rhombohedral ordered Sn$_{0.2}$Si$_{0.8}$ (R-3m), (10-10) in-plane biaxial strain of +2.4% | GFN1-xTB (tight binding) | volume: 24 Å³/atom
rhombohedral ordered Cd$_{0.5}$Zn$_{0.5}$S (R3m) | DFT-r2SCAN | volume: 22 Å³/atom
rhombohedral ordered In$_{0.5}$Ga$_{0.5}$Se (R3m) | rev-vdW-DF2 | lowest optical phonon at the zone centre (negative if imaginary): 43.35 cm⁻¹
orthorhombic Si$_{2}$GeO$_{6}$ (C222), (100) in-plane biaxial strain of +2% | DFT-PBEsol | energy relative to the unstrained cell: 5.926 meV/atom | mean in-plane stress, positive in tension: 3.318 GPa
AgCu3O2 (R-3m) | DFT-PBEsol (remark: doubtful) | formation energy: -0.3 eV/atom
rhombohedral CuAg$_{2}$Co (R3m), uniaxial [0001] strain of -1% | EAM (force field) | energy relative to the unstrained cell: 0.712 meV/atom | uniaxial stress, positive in tension: -1.586 GPa
tetragonal Ni$_{2}$La$_{3}$B$_{2}$N$_{3}$ (I4/mmm) | DFT-r2SCAN | density of states within about 0.2 eV of the Fermi level: 0.351 states/eV per atom
AlBN2 (P3m1) | DFT-PBEsol (remark: without LO-TO splitting) | highest zone-center phonon: 1019 cm-1
Mn6IrPd (P-6m2) | DFT-r2SCAN (remark: doubtful) | density of states within about 0.2 eV of the Fermi level: 0.721 states/eV per atom
monoclinic In$_{4}$NPAs$_{2}$ (Pm), uniaxial [010] strain of +1.2% | DFT-PBE | volume: 25 Å³/atom
trigonal TiNbSe$_{3}$Te (P3m1), (0001) in-plane biaxial strain of -1.5% | r²SCAN+rVV10 | lattice constant a: 3.483 Å | lattice constant c: 13.02 Å | density: 6.137 g/cm³ | mean distance to the nearest neighbour: 2.609 Å | shortest distance from Nb to its first shell of neighbours: 2.576 Å | longest distance from Nb to its first shell of neighbours: 2.793 Å
tetragonal ordered Ga$_{0.5}$Al$_{0.5}$N (P4/mmm), uniaxial [001] strain of -1% | DFT-PBE (remark: without LO-TO splitting) | highest zone-center phonon: 644 cm-1
Sr2ZnMoO6 (Fm-3m) | LAK | electron effective mass: 1.70 m_e
trigonal ordered Mg$_{0.5}$Zn$_{0.5}$O (P3m1), (0001) in-plane biaxial strain of -4.5% | SevenNet-l3i5 (machine-learned potential) | volume: 12 Å³/atom
Pb2BiNbO6 (P4/mmm), on the lattice of Ba2BiNbO6 | DFT-PBEsol | density of states within about 0.2 eV of the Fermi level: 0.152 states/eV per atom
GaAlO3 (R-3), at 12 GPa | DFT-PBE | change in volume: -4.914 %
ordered Sn$_{0.5}$Ge$_{0.5}$S$_{2}$, nanosheet, -1% in-plane uniaxial strain perpendicular to the shortest lattice vector | MS2 | ionization potential: 6.8 eV
monoclinic In$_{2}$Ag$_{2}$Au$_{3}$Sb$_{3}$ (Pm) | WC | density of states within about 0.2 eV of the Fermi level: 0.344 states/eV per atom
tungsten ditelluride (WTe$_{2}$), nanosheet, strained +2% along both in-plane axes | PET-OMAD-S (machine-learned potential) | lowest optical phonon at the zone centre (negative if imaginary): 118.7 cm⁻¹
trigonal ordered Ga$_{0.5}$Al$_{0.5}$As (P3m1), (0001) biaxial strain, ε$_{∥}$ = +4.5%, ε$_{⊥}$ = 0 | HSE06@PBE | calculated band gap: 0.9 eV
In3AlP3As (Amm2) | HSE06@PBE | calculated band gap: 1.7 eV
monoclinic ordered Cd$_{0.75}$Zn$_{0.25}$Te (Cm), (001) in-plane biaxial strain of +3% | DFT (LDA) | hole mass (harmonic mean over directions): 0.183 m_e | energy relative to the unstrained cell: 9.977 meV/atom | mean in-plane stress, positive in tension: 1.619 GPa
GeSiO4 (I41md) | rigid-ion Morse (force field) | volume: 9 Å³/atom
Ca4Bi2PN (Amm2), on the lattice of Sr4Bi2PN | DFT-r2SCAN | mean distance to the nearest neighbour: 2.828 Å | mean distance from the Ca site to its first shell of neighbours: 2.776 Å
cubic PtTiSi (F-43m), uniaxial [001] strain of +1% | DFT-PBE | calculated band gap: 0.8 eV
CdHgI4 (P-4m2) | vdW-DF | lowest optical phonon at the zone centre (negative if imaginary): 13.12 cm⁻¹
rock-salt HfC (Fm-3m), +1.5% uniaxial strain along [001], other dimensions held | DFT-PBEsol | lowest optical phonon at the zone centre (negative if imaginary): 411.6 cm⁻¹
trigonal ordered SnS$_{1.25}$Se$_{0.75}$ (P3m1), (0001) biaxial strain, ε$_{∥}$ = +3%, ε$_{⊥}$ = 0 | DFT (LDA) | calculated band gap: 0.4 eV [expt.: unstrained SnS1.25Se0.75 (alloy, P-3m1): optical gap = 1.71 eV (300 K, piezoreflectance)]
tetragonal Al$_{11}$W$_{2}$Ti$_{3}$ (P4mm), uniaxial [110] strain of -2.4% | DFT (LDA) | density of states within about 0.4 eV of the Fermi level: 0.399 states/eV per atom
Cr2Cl5 (C2/c) | HSE03 | magnetic moment: 1.0 μB/atom
aluminum antimonide (AlSb), (001) biaxial strain, ε$_{∥}$ = +1.6%, ε$_{⊥}$ = 0 | DFT-PBE (remark: doubtful: it includes the strain energy of another functional's geometry) | energy relative to the unstrained cell: -4.267 meV/atom
cubic RuSi$_{2}$ (Fm-3m), in the CoSi$_{2}$ lattice | DFT-PBEsol | density of states within about 0.2 eV of the Fermi level: 0.597 states/eV per atom | mean Fermi velocity: 6.539 10⁵ m/s